First-principles data

optB88-vdW run on rutile NiF2 (P42/mnm, #136) finished: unit cell dimension a = 4.675 Å, unit-cell parameter c = 3.092 Å; vs experimental value: a = 4.65, c = 3.08 Å (rutile)
LDA run on Cd2SnO4 (Pbam) finished: unit cell dimension a = 5.506 Å, cell length b = 9.818 Å, unit-cell parameter c = 3.167 Å; vs experimental value: a = 5.546, b = 9.888, c = 3.193 Å (diffraction, on the paper's own axes)
r²SCAN run on chalcopyrite CdSnAs2 finished: unit cell dimension a = 6.149 Å, unit-cell parameter c = 12.023 Å; vs experimental value: a = 6.092 Å (chalcopyrite, X-ray diffraction)
revPBE run on rock-salt CdO finished: unit cell dimension a = 4.808 Å; vs experimental value: a = 4.695 Å (cubic)
HSE run on argutite (GeO2) finished: unit cell dimension a = 4.408 Å, unit-cell parameter c = 2.862 Å; vs experimental value: a = 4.4, c = 2.9 Å (tetragonal)
rVV10 run on Na2Be4(B2O5)(BO3)2 (P1) finished: unit cell dimension a = 8.923 Å, cell length b = 12.774 Å, unit-cell parameter c = 15.365 Å, angle between the b and c axes = 89.97 °, β angle = 89.98 °, lattice angle γ = 69.45 °
BEEF-vdW run on LiCrGe2O6 (P21/c) finished: unit cell dimension a = 9.692 Å, cell length b = 8.844 Å, unit-cell parameter c = 5.420 Å, β angle = 102.90 °; vs experimental value: a = 9.792, b = 8.715, c = 5.335 Å (monoclinic pyroxene, low-temperature, 2 K, neutron powder diffraction, on the paper's own axes)
revTPSS run on δ-VN finished: unit cell dimension a = 4.110 Å; vs experimental value: a = 4.139 Å (face centred cubic)
rVV10 run on chromium fluoride CrF3 (R-3c, #167) finished: unit cell dimension a = 4.927 Å, unit-cell parameter c = 13.407 Å; vs experimental value: a = 4.989, c = 13.219 Å (VF3 type)
GGA-PBE run on LiI (Fm-3m) finished: unit cell dimension a = 6.019 Å; vs experimental value: a = 6.026 Å (α, NaCl type, 298 K)
HSEsol run on ferberite (FeWO4) (P2/c) finished: unit cell dimension a = 4.692 Å, cell length b = 5.672 Å, unit-cell parameter c = 4.912 Å, β angle = 89.60 °; vs experimental value: a = 4.742, b = 5.716, c = 4.971 Å (single crystal, 300 K, single-crystal XRD, on the paper's own axes)
r2SCAN0 run on Ni3Sn4 (C2/m) finished: unit cell dimension a = 12.086 Å, cell length b = 3.985 Å, unit-cell parameter c = 5.185 Å, β angle = 105.09 °; vs experimental value: a = 12.214, b = 4.06, c = 5.219 Å (diffraction, on the paper's own axes)
HSE06+D3 run on half-Heusler DyNiSb finished: unit cell dimension a = 6.191 Å; vs experimental value: a = 6.298 Å (MgAgAs type (half-Heusler))
LAK run on C14 ScMn2 finished: unit cell dimension a = 5.453 Å, unit-cell parameter c = 8.760 Å; vs experimental value: a = 5.032, c = 8.253 Å (powder)
optB88-vdW run on rock-salt LaP (Fm-3m, #225) finished: unit cell dimension a = 6.050 Å; vs experimental value: a = 6.025 Å (X-ray diffraction)
RPBE run on antifluorite Rb2O (Fm-3m) finished: unit cell dimension a = 7.065 Å; vs experimental value: a = 6.74 Å (fluorite, X-ray diffraction)
optB86b-vdW run on orthorhombic GeS2 finished: unit cell dimension a = 11.814 Å, cell length b = 22.589 Å, unit-cell parameter c = 6.845 Å; vs experimental value: a = 11.66, b = 22.34, c = 6.86 Å (diffraction, on the paper's own axes)
r2SCAN0 run on Ba3Dy2P4S16 (Pbcn, #60) finished: unit cell dimension a = 19.248 Å, cell length b = 10.335 Å, unit-cell parameter c = 12.678 Å; vs experimental value: a = 19.112, b = 10.265, c = 12.602 Å (293 K, diffraction, on the paper's own axes)
rev-vdW-DF2 run on Li2WO3(TeO3) (P21/c) finished: unit cell dimension a = 5.382 Å, cell length b = 13.005 Å, unit-cell parameter c = 8.519 Å, β angle = 125.21 °
HSE run on TaFe2 (P63/mmc) finished: unit cell dimension a = 4.943 Å, unit-cell parameter c = 8.020 Å; vs experimental value: a = 4.82 Å (hP12)
HSE run on marcasite-type OsSb2 finished: unit cell dimension a = 5.936 Å, cell length b = 6.691 Å, unit-cell parameter c = 3.210 Å; vs experimental value: a = 5.938, b = 6.696, c = 3.204 Å (298 K, diffraction, on the paper's own axes)
PBE+D3 run on thallium tantalum sulfide TlTaS3 (Pnma, #62) finished: unit cell dimension a = 9.130 Å, cell length b = 3.484 Å, unit-cell parameter c = 14.233 Å; vs experimental value: a = 9.228, b = 3.503, c = 14.209 Å (diffraction, on the paper's own axes)
LAK run on Tl-2212 (Tl2Ba2CaCu2O8) finished: unit cell dimension a = 3.907 Å, unit-cell parameter c = 30.265 Å; vs experimental value: a = 3.85, c = 29.4 Å (tetragonal, 2212)
LDA run on β-CdP2 (P43212, #96) finished: unit cell dimension a = 5.220 Å, unit-cell parameter c = 19.492 Å; vs experimental value: a = 5.29, c = 19.74 Å (tetragonal, ZnP2 type)